Computed values

α-SnO, free-standing 2D crystal, 3 layers by r²SCAN+rVV10 → IP 4.4 eV [measured: SnO (P4/nmm): ionisation energy 4.65 eV (film, p-type, measured in air, photoelectron spectroscopy in air)]
SiGeO4 in Cmmm, (100) surface, 6.1 Å film by DFT-PBEsol → IP 8.2 eV
monoclinic SnGeBi4Te8 in Cm, monoclinic, free-standing 2D crystal, 1 layer by PBE0@PBE (remark: doubtful) → IP 5.5 eV
tetragonal SnO2 in I4/m, tetragonal, (100) face, 5.3 Å film by DFT-PBEsol → IP 6.9 eV [measured: SnO2 (rutile, P42/mnm): ionisation energy 8.5 eV]
In2SeS in P63mc, sheet, 2 layers by PBE+D3(BJ) (remark: doubtful) → IP 5.7 eV
Ga5As3Sb2 in Cm, (010) surface, 4.2 Å film by DFT-PBE → IP 5.1 eV
orthorhombic SnSe in Pnma, orthorhombic, free-standing 2D crystal, 1 layer by HSE06@PBE → IP 4.5 eV [measured: SnSe (orthorhombic (GeS-type, Pnma)): ionisation energy 4.92 eV ((100) face, XPS secondary cut-off)]
cubic Li3Sb, (110) face, 9.2 Å film by HSE06@PBE → IP 4.0 eV [measured: Li3Sb (α, Na3As type, P63/mmc): ionisation energy 3.9 eV (photoemissive threshold)]
trigonal HfPt3Se4Te4 in P3m1, trigonal, free-standing 2D crystal, 1 layer by DFT-HSE06 (remark: doubtful) → IP 5.7 eV
monoclinic Pb3S2Se in C2/m, monoclinic, (100) face, 19.3 Å film by DFT-PBE → IP 4.5 eV
rhombohedral Hg4ZnTe5 in R3m, rhombohedral, (11-20) face, 6.8 Å film by DFT-r2SCAN → IP 5.2 eV
tetragonal LaOCl in P4/nmm, (101) surface, 14.2 Å film by BLYP → IP 5.9 eV
3R-MoSe2 in R3m, rhombohedral, free-standing 2D crystal, 1 layer by DFT-r2SCAN → IP 5.5 eV
orthorhombic GeS, free-standing 2D crystal, 2 layers by HSE06@PBE → IP 5.4 eV [measured: GeS (orthorhombic (GeS-type, Pnma)): ionisation energy 5.7 eV (photoemission)]
monoclinic AuTlI4 in P2_1/c, monoclinic, free-standing 2D crystal, 2 layers by TPSS → IP 5.9 eV
WMoS4, Se substituting for S (next to 1 Mo and 2 W) in a sheet, 1 in 24 by DFT-r2SCAN (remark: doubtful) → IP 6.0 eV